{"formula": "Th2Al", "sg": "I4/mcm", "xc": "r²SCAN", "remark": "without LO-TO splitting", "highest optical phonon frequency at Γ [cm⁻¹]": 272}
{"formula": "CdZnTe2", "sg": "P3m1", "case": "under uniaxial strain of -3% in the [11-20] direction", "xc": "MACE-MPA-0 (machine-learned potential)", "remark": "without LO-TO splitting", "highest optical phonon frequency at Γ [cm⁻¹]": 159}
{"formula": "diantimony tritelluride", "sg": "R-3m", "xc": "PET-OMAD-S+D3(BJ) (machine-learned potential)", "remark": "without LO-TO splitting", "highest optical phonon frequency at Γ [cm⁻¹]": 163, "lab value": "highest zone-centre phonon 165 cm⁻¹ (rhombohedral, Raman spectroscopy)"}
{"formula": "α-lithium aluminium oxide", "sg": "R-3m", "xc": "r²SCAN+D3(BJ)", "remark": "doubtful; without LO-TO splitting", "highest optical phonon frequency at Γ [cm⁻¹]": 752}
{"formula": "In2ScAlN4", "sg": "I-4", "xc": "MACE-MPA-0 (machine-learned potential)", "remark": "without LO-TO splitting", "highest optical phonon frequency at Γ [cm⁻¹]": 626}
{"formula": "Ba4Zr3SnO12", "sg": "P4/mmm", "case": "-2% biaxial strain in the (001) plane", "xc": "rigid-ion Morse (force field)", "remark": "without LO-TO splitting", "highest optical phonon frequency at Γ [cm⁻¹]": 949}
{"formula": "Si3Ge2Sn", "sg": "P3m1", "xc": "PET-OMat-S (machine-learned potential)", "remark": "without LO-TO splitting", "highest optical phonon frequency at Γ [cm⁻¹]": 433}
{"formula": "Co10Pd5Ni", "sg": "Pm", "xc": "SevenNet-0 (machine-learned potential)", "remark": "without LO-TO splitting", "highest optical phonon frequency at Γ [cm⁻¹]": 246}
{"formula": "BaSr2Sn3O9", "sg": "Cmmm", "xc": "MACE-MPA-0 (machine-learned potential)", "remark": "without LO-TO splitting", "highest optical phonon frequency at Γ [cm⁻¹]": 723}
{"formula": "YGaAl2N4", "sg": "Cm", "xc": "PBEsol", "remark": "without LO-TO splitting", "highest optical phonon frequency at Γ [cm⁻¹]": 719}
{"formula": "aluminium nitride", "case": "2D sheet", "xc": "PBEsol", "remark": "without LO-TO splitting", "highest optical phonon frequency at Γ [cm⁻¹]": 869}
{"formula": "hcp Pb", "sg": "P63/mmc", "xc": "PET-OMAD-S (machine-learned potential)", "remark": "without LO-TO splitting", "highest optical phonon frequency at Γ [cm⁻¹]": 61}
{"formula": "manganese diboride", "sg": "P6/mmm", "xc": "PBEsol", "remark": "not the ground state; without LO-TO splitting", "highest optical phonon frequency at Γ [cm⁻¹]": 898}
{"formula": "GeSSe", "sg": "P3m1", "xc": "PBE+D3(BJ)", "remark": "without LO-TO splitting", "highest optical phonon frequency at Γ [cm⁻¹]": 378}
{"formula": "SiGe", "sg": "Pmna", "case": "-3% (001) biaxial strain", "xc": "Tersoff (force field)", "remark": "without LO-TO splitting", "highest optical phonon frequency at Γ [cm⁻¹]": 540, "lab value": "Si0.5Ge0.5 (diamond-type random alloy, Fd-3m): highest zone-centre phonon 490 cm⁻¹ (film, 300 K, Raman scattering)"}
{"formula": "Al2PSb", "sg": "R3m", "case": "+3.6% [1-100]/[11-20] shear strain", "xc": "r²SCAN", "remark": "without LO-TO splitting", "highest optical phonon frequency at Γ [cm⁻¹]": 419}
{"formula": "titanium orthosilicate", "sg": "Pmc21", "xc": "PBE", "remark": "without LO-TO splitting", "highest optical phonon frequency at Γ [cm⁻¹]": 1144}
{"formula": "Mg3SeTe2", "sg": "P-6m2", "xc": "PBEsol", "remark": "without LO-TO splitting", "highest optical phonon frequency at Γ [cm⁻¹]": 319}
{"formula": "FeCoNi2", "sg": "Pmm2", "xc": "PET-OMat-S (machine-learned potential)", "remark": "without LO-TO splitting", "highest optical phonon frequency at Γ [cm⁻¹]": 277}
{"formula": "ReAg", "sg": "Pm-3m", "xc": "PET-OMat-S (machine-learned potential)", "remark": "without LO-TO splitting", "highest optical phonon frequency at Γ [cm⁻¹]": 194}
{"formula": "InTe", "sg": "I4/mcm", "case": "+2% biaxial strain in the (001) plane", "xc": "SevenNet-l3i5 (machine-learned potential)", "remark": "without LO-TO splitting", "highest optical phonon frequency at Γ [cm⁻¹]": 163}
{"formula": "tetragonal PbTiO3", "sg": "P4mm", "case": "+0.8% uniaxial strain along [110]", "xc": "PBEsol", "remark": "without LO-TO splitting", "highest optical phonon frequency at Γ [cm⁻¹]": 640, "lab value": "unstrained PbTiO3 (tetragonal perovskite, P4mm): highest zone-centre phonon 626.8 cm⁻¹ (ceramic, 300 K, unpolarised Raman)"}
{"formula": "CdIn2O4", "sg": "Fd-3m", "case": "on the lattice of ZnIn2O4", "xc": "PBE", "remark": "without LO-TO splitting", "highest optical phonon frequency at Γ [cm⁻¹]": 638}
{"formula": "zinc-blende gallium mononitride", "xc": "LDA", "remark": "without LO-TO splitting", "highest optical phonon frequency at Γ [cm⁻¹]": 553, "lab value": "highest zone-centre phonon 552 cm⁻¹"}
{"formula": "CaSrZr2O6", "sg": "P4/mmm", "xc": "PBEsol", "remark": "without LO-TO splitting", "highest optical phonon frequency at Γ [cm⁻¹]": 802}
{"formula": "corundum-type gallium sesquioxide", "case": "-1% (0001) biaxial strain", "xc": "GFN1-xTB (tight binding)", "remark": "without LO-TO splitting", "highest optical phonon frequency at Γ [cm⁻¹]": 545, "lab value": "Ga2O3 (corundum, R-3c): highest zone-centre phonon 686.7 cm⁻¹ (film, Raman scattering)"}
{"formula": "zinc germanium dinitride", "sg": "P3m1", "case": "under uniaxial strain of +0.8% in the [11-20] direction", "xc": "PBE", "remark": "without LO-TO splitting", "highest optical phonon frequency at Γ [cm⁻¹]": 739, "lab value": "unstrained ZnGeN2 (Pna21): highest zone-centre phonon 785.9 cm⁻¹ (single crystal, polarized micro-Raman)"}
{"formula": "Mg3ZnS4", "sg": "P3m1", "xc": "LDA", "remark": "without LO-TO splitting", "highest optical phonon frequency at Γ [cm⁻¹]": 410}
{"formula": "GaSe", "case": "sheet, +1.6% uniaxial strain along a shortest lattice vector, other dimensions held", "xc": "PET-MAD-S 1.6+D3(BJ) (machine-learned potential)", "remark": "without LO-TO splitting", "highest optical phonon frequency at Γ [cm⁻¹]": 299}
{"formula": "SrGaGeH", "sg": "P3m1", "xc": "PET-OMAD-S (machine-learned potential)", "remark": "without LO-TO splitting", "highest optical phonon frequency at Γ [cm⁻¹]": 1117}
{"formula": "δ′-NbN", "sg": "P63/mmc", "case": "+1% uniaxial strain along [0001]", "xc": "PBE", "remark": "without LO-TO splitting", "highest optical phonon frequency at Γ [cm⁻¹]": 628}
{"formula": "Ba4CdO5", "sg": "I4/mmm", "xc": "SevenNet-0 (machine-learned potential)", "remark": "without LO-TO splitting", "highest optical phonon frequency at Γ [cm⁻¹]": 482}